{"formula": "tetragonal YZn2Zr", "sg": "P4/mmm", "xc": "hybrid DFT (HSE06)", "theoretical E_g [eV]": 0.00}
{"formula": "hexagonal CdSnYb", "sg": "P-62m", "case": "(10-10) face, 19.4-Å-thick slab", "xc": "hybrid DFT (HSE06)", "theoretical E_g [eV]": 0.00, "expt.": "bulk CdSnYb (P-62m): band gap 0 eV (a metal, no gap)"}
{"formula": "rhombohedral Al4NiPtRu2", "sg": "R-3m", "case": "(11-20) face, 10.5-Å-thick slab", "xc": "r2SCAN+rVV10", "theoretical E_g [eV]": 0.00}
{"formula": "Na2AlScTe4", "sg": "P2/m", "xc": "hybrid DFT (HSE06)", "theoretical E_g [eV]": 0.52}
{"formula": "monoclinic Ag8Y3", "sg": "C2/m", "xc": "hybrid DFT (HSE06)", "theoretical E_g [eV]": 0.00}
{"formula": "orthorhombic Cu2S4SiZn", "sg": "Fmm2", "xc": "hybrid DFT (HSE06)", "theoretical E_g [eV]": 2.57, "expt.": "Cu2S4SiZn (orthorhombic, wurtzite-derived, Pmn21): band gap 3.25 eV"}
{"formula": "tetragonal MnN2Ni", "sg": "I-42d", "case": "(110) face, 9.0-Å-thick slab", "xc": "DFT (PBEsol)", "theoretical E_g [eV]": 0.00}
{"formula": "TbAgTe2", "sg": "P-421m", "xc": "HISS", "remark": "not the ground state", "theoretical E_g [eV]": 1.72}
{"formula": "hexagonal FeNi2", "sg": "P-62m", "case": "(10-10) face, 5.9-Å-thick slab", "xc": "hybrid DFT (HSE06)", "theoretical E_g [eV]": 0.00}
{"formula": "orthorhombic HfIn2O5", "sg": "Cmcm", "case": "(001) face, 16.1-Å-thick slab", "xc": "hybrid DFT (HSE06)", "theoretical E_g [eV]": 3.63}
{"formula": "monoclinic AlMg3Zn", "sg": "C2/m", "xc": "HISS", "theoretical E_g [eV]": 0.00}
{"formula": "monoclinic F8Ni2Pt", "sg": "C2/m", "xc": "hybrid DFT (HSE06)", "remark": "not the ground state", "theoretical E_g [eV]": 4.18}
{"formula": "trigonal GeS", "sg": "P3m1", "xc": "hybrid DFT (HSE06)", "theoretical E_g [eV]": 1.09, "expt.": "GeS (Pnma): band gap 1.59 eV (single crystal, room-temperature absorption)"}
{"formula": "monoclinic CsSe2TeTl", "sg": "C2/m", "case": "(010) face, 5.4-Å-thick slab", "xc": "DFT (PBEsol)", "theoretical E_g [eV]": 1.07}
{"formula": "SrAsF", "sg": "Cmcm", "xc": "DFT (r2SCAN)", "theoretical E_g [eV]": 0.00}
{"formula": "orthorhombic H6Li2O3S", "sg": "Amm2", "xc": "HSE06+D3", "theoretical E_g [eV]": 4.33}
{"formula": "trigonal N4Nb2WZr", "sg": "P3m1", "xc": "BLYP", "theoretical E_g [eV]": 0.00}
{"formula": "hexagonal CuGaMn", "sg": "P-6m2", "case": "(11-20) face, 6.1-Å-thick slab", "xc": "AM05", "theoretical E_g [eV]": 0.00}
{"formula": "Nb2WMo2S10", "sg": "Cm", "xc": "HSE06+D3(BJ)", "theoretical E_g [eV]": 0.00}
{"formula": "monoclinic Cd5SSeTe3", "sg": "Pm", "xc": "hybrid DFT (HSE06)", "theoretical E_g [eV]": 1.09}
{"formula": "chalcopyrite AgAlS2", "xc": "GW (G0W0 from r2SCAN)", "theoretical E_g [eV]": 3.24, "expt.": "band gap 3.13 eV (chalcopyrite)"}
{"formula": "MnCr2O8", "sg": "P-3", "case": "sheet, 1 layer", "xc": "HISS", "theoretical E_g [eV]": 3.55}
{"formula": "Ag4B4TeSSe6", "sg": "P1", "xc": "hybrid DFT (HSE06)", "theoretical E_g [eV]": 2.33}
{"formula": "monoclinic Br6CsK4Rb", "sg": "C2/m", "xc": "DSH", "theoretical E_g [eV]": 7.92}
{"formula": "tetragonal GaNb", "sg": "I41/amd", "case": "(001) face, 19.7-Å-thick slab", "xc": "TM", "theoretical E_g [eV]": 0.00}
{"formula": "As2Ga3P", "case": "thin film exposing the (010) face, t_film ≈ 10 Å, surface ∥ parent {10-10}_hex", "xc": "TASK", "theoretical E_g [eV]": 1.72}
{"formula": "Ti5Ge", "sg": "Cmmm", "case": "(100) surface, 5.8 Å film", "xc": "DFT (r2SCAN)", "theoretical E_g [eV]": 0.00}
{"formula": "monoclinic AgAl2Cu3Ga2Te8", "sg": "C2", "xc": "evGW0@r2SCAN", "theoretical E_g [eV]": 0.92}
{"formula": "Rh4Pt5", "sg": "I4/mmm", "case": "(100) surface, 8.2 Å film", "xc": "DFT (PBEsol)", "theoretical E_g [eV]": 0.00}
{"formula": "tetragonal MgS", "sg": "P42/mnm", "xc": "DD-r2SCANH", "theoretical E_g [eV]": 5.55}
{"formula": "triclinic AgO6V2", "sg": "P-1", "xc": "DFT (r2SCAN)", "theoretical E_g [eV]": 0.55}
{"formula": "monoclinic AuBaO2", "sg": "C2/m", "xc": "DFT (r2SCAN)", "theoretical E_g [eV]": 0.00}